Task: estimate the HSE06 result for KInS (space group Cmcm).
Answer: calculated band-gap energy 0.00 eV

Task: estimate the PET-MAD-S 1.6 (machine-learned potential) result for Zr4BN3 (space group Pm-3m).
Answer: heat of formation -1.68 eV/atom

Q: What does optB86b-vdW give for RbCaSbI6 (space group P312)?
A: The calculated band-gap energy is 2.42 eV.

Task: estimate the HSE06 result for silica (SiO2) (space group P6_322).
Answer: mean atomic volume 15.9 Å^3/atom
In experiments on SiO2 (P3121), the volume is 12.62 Å³/atom (diffraction).